First-principles data

SiO2 (space group P6322) (+0.8% uniaxial strain along [0001]) was studied in r2SCAN meta-GGA, where its volume equals 15.7 Å³/atom. In the lab, unstrained SiO2 (P3221) shows a volume of 12.54 Å³/atom (diffraction). BeInAlSeS3 (space group P1, no. 1) was studied in r2SCAN meta-GGA, where its volume equals 21.8 Å³/atom. Within DFT (PBEsol), Ru7Rh (space group P-6m2) is found to have a volume of 13.3 Å³/atom. Ta2WVS8 (space group Pmm2, no. 25) was studied in rVV10, where its volume equals 19.3 Å³/atom. Within HSE06 hybrid DFT, ZrScRh10 (space group C2/m, no. 12) (uniaxial strain ε = -2.25% along [100]) is found to have a volume of 14.3 Å³/atom. Within DFT-LDA, InSb2O4Br (space group P4/mmm) is found to have a volume of 14.9 Å³/atom. Within r²SCAN+rVV10, Ag2CuSbTe4 (space group I-42m, no. 121) is found to have a volume of 30.7 Å³/atom. Within DFT (PBEsol), Ca2PtRh3 (space group R-3m) is found to have a volume of 17.5 Å³/atom. Within SevenNet-l3i5 (machine-learned potential), Mg8Cu2AlZn (space group P422, no. 89) (uniaxial strain ε = -1% along [001]) is found to have a volume of 19.3 Å³/atom. Within r2SCAN meta-GGA, Nb4W (space group I4/m) (+0.75% biaxial strain in the (001) plane) is found to have a volume of 17.6 Å³/atom. ordered Hf0.5Zr0.5Au (space group P4mm, no. 99) was studied in optB88-vdW, where its volume equals 19.8 Å³/atom. Within MS-PBEl, Li5GaO4 (space group P2/m, no. 10) is found to have a volume of 8.3 Å³/atom. Experimentally, Li5GaO4 (Pbca) has a volume of 9.60 Å³/atom (diffraction). Within PET-MAD-S 1.6+D3(BJ) (machine-learned potential), YGaF6 (space group Fm-3m, no. 225) (+1% biaxial strain parallel to (001)) is found to have a volume of 17.0 Å³/atom. LaIrAs2 (space group R-3m, no. 166) was studied in DFT (PBEsol), where its volume equals 20.0 Å³/atom. Within LC-ωPBE, Cr2O3 (space group R-3c, no. 167) (remark: not the ground state) is found to have a volume of 9.6 Å³/atom. In the lab, it shows a volume of 9.64 Å³/atom (diffraction). Within r²SCAN+D3(BJ), MgCd2HgTe4 (space group P-42m, no. 111) (pressurized to 4 GPa) is found to have a volume of 31.6 Å³/atom. Within r2SCAN meta-GGA, LaAlS2 (space group Pmn21) is found to have a volume of 21.9 Å³/atom. InSb (space group Cmcm, no. 63) was studied in SevenNet-0 (machine-learned potential) (remark: doubtful), where its volume equals 30.0 Å³/atom. When InSb (F-43m) is measured, the volume is 33.85 Å³/atom (diffraction). Within HSE06 hybrid DFT, ReB2-type RuB2 is found to have a volume of 8.7 Å³/atom. Measurements on RuB2 (Pmmn) find a volume of 8.97 Å³/atom (diffraction). Within vdW-DF2, Sr2P (space group R-3m, no. 166) is found to have a volume of 43.4 Å³/atom. Within r2SCAN meta-GGA, Pd9Al2Cd (space group P-3m1, no. 164) is found to have a volume of 15.0 Å³/atom. Within r2SCAN meta-GGA, Sr2Cr3As2O2 (space group I-4m2, no. 119) (-3% biaxial strain parallel to (001)) is found to have a volume of 16.6 Å³/atom. IrCuSn4 (space group P4/mmm) was studied in PET-OMat-S (machine-learned potential), where its volume equals 22.3 Å³/atom. Hf2NbSi (space group P4/mmm, no. 123) was studied in HSE06 hybrid DFT, where its volume equals 18.6 Å³/atom.